First-principles data

Q: What does LDA give for NiMoP2 in P6_3/mmc (uniaxial [0001] strain of +1.2%)?
A: The calculated band gap is 0.00 eV.

Task: estimate the PBE result for SnSiC2 in Pmm2.
Answer: mean density of states in a window of roughly ±0.2 eV centred on E_F 0.338 states/eV per atom

Q: What does MS2 give for Mg4HfTiO8 in P222_1?
A: The calculated smallest direct gap is 4.049 eV.

Task: estimate the LDA result for LuGe2TaO6 in Fm-3m.
Answer: conduction-band effective mass 0.28 m₀

Q: What does PBE+D3(BJ) give for Ga4TeSeS2 in P3m1 ((0001) plane strained biaxially by +1.6%, remaining dimensions unchanged) (remark: doubtful: the gap is so narrow that the bands may be inverted)?
A: The conduction-band effective mass is 0.13 m₀.

As measured, unstrained Fe (Im-3m) has a volume of 11.64 Å³/atom (10 K, diffraction).
Task: estimate the MEAM (force field) result for Fe in I4/mmm (uniaxial [100] strain of +1.6%).
Answer: volume 11.8 Å^3/atom

Q: What does PBEsol give for Cu2HfVO4 in P4/mmm (pressurized to 4 GPa)?
A: The mean density of states in a window of roughly ±0.2 eV centred on E_F is 0.339 states/eV per atom, the spin polarization near E_F is 35.88 % and the maximum local spin moment is 2.061 μ_B.

Task: estimate the PBE+D3(BJ) result for P2Te3 in Pnma ((100) plane strained biaxially by -3%, remaining dimensions unchanged).
Answer: energy relative to the unstrained structure 17.12 meV atom⁻¹ and average in-plane stress (tensile positive) -3.667 GPa

Task: estimate the PBE result for HfNbSe4 in P2/m.
Answer: mean density of states in a window of roughly ±0.2 eV centred on E_F 0.418 states/eV per atom

Q: What does r2SCAN give for an ultrathin sheet of Sn3Se5Te (lattice fixed to that of Mo3Se5Te)?
A: The mean density of states in a window of roughly ±0.2 eV centred on E_F is 0.421 states/eV per atom.

Task: estimate the PBEsol result for YSc3Al2N6 in C2 ((001) biaxial strain, ε = -2%).
Answer: m_h* (harmonic average over directions) 0.414 m₀

Task: estimate the PET-OMAD-S+D3(BJ) (machine-learned potential) result for BaSrZrTiO6 in Pmm2 (uniaxial [001] strain of -2.4%).
Answer: volume 12.8 Å^3/atom

Task: estimate the PBEsol result for RbAgS in P4/nmm.
Answer: volume 24.5 Å^3/atom

Q: What does PBEsol give for orthorhombic PtSi in Pnma (+2% biaxial strain in the (001) plane)?
A: The minimum optical phonon frequency ω_min at the Γ point (imaginary modes negative) is -30.26 1/cm.

Q: What does PBEsol give for Mg3Cd5O8 in P3m1 (lattice fixed to that of Mg3Zn5O8)?
A: The average nearest-neighbour interatomic distance is 1.935 Å and the mean distance d_avg of the 4 nearest atoms from the Cd site is 2.045 Å.

Q: What does r2SCAN give for Ba2SrHf3O9 in Pmm2 (remark: doubtful)?
A: The volume is 14.4 Å^3/atom.

Task: estimate the PBE result for MgCdSn2O6 in R3 ((0001) biaxial strain, ε = +1%).
Answer: volume 12.7 Å^3/atom

Q: What does PET-MAD-S 1.6 (machine-learned potential) give for In2Ga3BSb6 in P3m1?
A: The minimum optical phonon frequency ω_min at the Γ point (imaginary modes negative) is 26.29 1/cm.

Task: estimate the HSE06@PBE result for K2Au4CdS4 in Ibam.
Answer: calculated smallest direct gap 3.022 eV

Q: What does PET-MAD-S 1.6 (machine-learned potential) give for Li2GeWO6 in P4/m?
A: The G_VRH is 110.9 GPa, the Young's modulus (Voigt–Reuss–Hill average) is 272.4 GPa, the stiffness matrix element C11 is 281.4 GPa, the stiffness matrix element C12 is 110.2 GPa, the stiffness matrix element C13 is 71.79 GPa and the stiffness matrix element C33 is 449.5 GPa.

Task: estimate the PBE result for CoIrPt2CuAl5 in Pm.
Answer: magnetic moment 0.04 Bohr magnetons per atom

Q: What does PBE give for In2GaAl2P5 in Cm?
A: The volume is 22.9 Å^3/atom.

Task: estimate the PBEsol result for Zr2Ni2ZnGe in Amm2.
Answer: magnetic moment 0.00 Bohr magnetons per atom

Experiment gives GeSe (Pnma) a smallest direct gap of 1.15 eV (single crystal, room-temperature absorption).
Q: What does HSE06@PBE give for rhombohedral GeSe (remark: doubtful: the step to a band edge, which was taken from another method's bands, may not hold here)?
A: The calculated smallest direct gap is 0.260 eV.